Computed values

At the GGA-PBEsol level, orthorhombic ZnCuPd$_3$ (No. 63) shows an incompressibility of 181 GPa.

At the PET-MAD-S 1.6 (machine-learned potential) level, monoclinic Sn$_2$GeSi$_4$C$_3$ (No. 8) shows an E$_f$ of 0.35 eV per atom.

According to GGA-PBEsol, hexagonal AlYCO (No. 186) (remark: without LO-TO splitting) has an ω$_{max}$(Γ) of 772 1/cm.

According to r²SCAN+D3(BJ), a free-standing 2D crystal of α-MgCl$_2$ (No. 166) (1 ML) has an ionisation energy of 8.62 eV.

At the r²SCAN+D3(BJ)-ATM level, tetragonal Rh$_4$Ir (No. 87) shows a volume of 13.7 Å³ per atom.

At the MACE-MPA-0 (machine-learned potential) level, monoclinic MoVTa$_8$ (No. 8) shows an E$_f$ of -0.02 eV per atom.

According to TM, a neutral indium-on-gallium antisite (site 2 of 3) in orthorhombic Ga$_5$InP$_6$ (No. 25) (24-atom supercell, elemental reference states) (remark: doubtful: it includes the strain energy of another functional's geometry) has an E$_{form}$ of 0.50 eV.

At the r²SCAN level, rhombohedral PtKF$_6$(11$\bar{2}$0) surface (No. 148) (t$_{film}$ = 3.7 Å) shows an average distance from each atom to its closest neighbor of 1.998 Å, a film thickness t from the outermost nuclear positions of 2.675 Å and a shortest interatomic distance d$_{min}$ of 1.904 Å.

According to PET-MAD-S 1.6 (machine-learned potential), Pb2SnS3 (Pmmn) has a volume of 26.6 Å³ per atom.

According to sX-LDA, monoclinic Al$_2$Sr$_3$Ge$_4$ (No. 12) has a theoretical energy gap of 0.00 eV.

According to r²SCAN, triclinic RuIr$_2$Ti$_4$ (No. 2) (remark: doubtful: the average over energy may be far from the value at the Fermi level itself, and can even change the other way) has a density of states within about 0.4 eV of the Fermi energy of 0.605 states/eV per atom.

According to r²SCAN, rhombohedral Sr$_2$P(11$\bar{2}$0) surface (No. 166) (t$_{film}$ = 8.9 Å) has an electron affinity of 2.43 eV.

According to r²SCAN+SOC, B2 ThSb(110) surface (t$_{film}$ = 13.5 Å) has a density of states within about 0.2 eV of the Fermi energy of 0.966 states/eV per atom.

At the GGA-PBEsol level, tetragonal Co$_7$Mn$_3$ (No. 123) (remark: not the ground state; doubtful) shows an incompressibility of 261 GPa.

At the HSE level, tetragonal La$_5$P$_4$S(001) surface (No. 139) (t$_{film}$ = 14.9 Å) shows a theoretical energy gap of 0.00 eV.

At the AM05 level, nitrogen-site silicon (site 3 of 6) in monoclinic AlScN$_2$ (No. 6) (1 in every 12 substituted) (remark: doubtful: it includes the strain energy of another functional's geometry) shows a substitution energy E$_{sub}$ of 8.01 eV.

According to GGA-PBEsol, vanadium-site tungsten (site 1 of 2) in orthorhombic Mo$_4$V$_3$Ta (No. 47) (1 in every 12 substituted) has a substitution energy E$_{sub}$ of -0.02 eV.

According to PBEsol+SOC, MnB (Cmcm) has a magnetic moment of 0.87 μB/atom. When it is measured, the saturation moment per atom is 0.77 μB (10 K, vibrating-sample magnetometry).

At the r²SCAN level, tetragonal Rh$_5$Ir$_3$(110) surface (No. 123) (t$_{film}$ = 7.6 Å) shows an electron work function of 5.34 eV.

At the PBEsol+D3(BJ) level, SiSbTe2S (P1) shows an average electron effective mass of 0.15 mₑ.

According to HSE, orthorhombic Zn$_5$MnHf$_6$ (No. 71) (remark: doubtful: it includes the strain energy of another functional's geometry) has an E$_f$ of -0.08 eV per atom.

At the r²SCAN level, gallium-site silicon (site 1 of 4) in monoclinic Ga$_4$P$_3$As (No. 6) (1 in every 16 substituted) shows a theoretical widest band gap in the vicinity of the Fermi level of 0.596 eV and a theoretical highest occupied to lowest unoccupied eigenvalue gap of 0.000 eV. Experimentally, GaP0.75As0.25 (alloy, F-43m) has a band gap of 2.12 eV (300 K, indirect, single-crystal epitaxial film, optical measurement).

At the r²SCAN level, orthorhombic W$_2$TiZr$_3$Si$_4$ (No. 38) shows a S-wave velocity of the polycrystalline material of 3.785 km s⁻¹ and an elastic Debye temperature θ$_D$ of 490.9 K.

At the HSE level, monoclinic GeO$_2$(001) surface (No. 14) (t$_{film}$ = 9.6 Å) shows an average distance from each atom to its closest neighbor of 1.796 Å, a film thickness t from the outermost nuclear positions of 9.428 Å and a shortest interatomic distance d$_{min}$ of 1.745 Å.